V2Si2O7 (space group C2/m), indium dopant on a silicon site (In(Si)), on 1 of 6 sublattice sites / r²SCAN+D3(BJ) / computed widest gap near the Fermi level: 0.494 eV / computed gap between filled and empty levels: 0.026 eV
InSbSe (space group Cm) / r²SCANh / computed widest gap near the Fermi level: 1.642 eV / computed gap between filled and empty levels: 1.642 eV
NbSe2IBr (space group P-1), chlorine dopant on an iodine site (Cl(I)), on 1 of 6 sublattice sites / HSE06+D3(BJ) / computed widest gap near the Fermi level: 1.728 eV / computed gap between filled and empty levels: 1.728 eV
Y6NiI10 (space group P-1), Hf substituting for Y (site 1 of 3), 1 in 12 / r²SCAN+rVV10 / computed widest gap near the Fermi level: 0.632 eV / computed gap between filled and empty levels: 0.000 eV
Ca2WO5 (space group C2) / hybrid DFT (HSE06) / computed widest gap near the Fermi level: 5.169 eV / computed gap between filled and empty levels: 5.169 eV
ordered Cd0.75Hg0.25S0.75Se0.25 (space group Amm2), neutral cadmium on the mercury site (Cd(Hg)), 32 atoms per supercell / evGW0@r²SCAN / computed widest gap near the Fermi level: 1.245 eV / computed gap between filled and empty levels: 1.245 eV
hexagonal YInO3 (space group P63cm), silicon dopant on an oxygen site (Si(O)) (site 3 of 4), on 1 of 18 sublattice sites / hybrid DFT (HSE06) / computed widest gap near the Fermi level: 1.851 eV / computed gap between filled and empty levels: 0.000 eV; vs measured: undoped YInO3 (P63cm): band gap 3.8 eV (powder, diffuse reflectance edge)
ordered Cd0.75Zn0.25S0.5Se0.5 (space group Cmm2) / AM05 / computed widest gap near the Fermi level: 0.907 eV / computed gap between filled and empty levels: 0.907 eV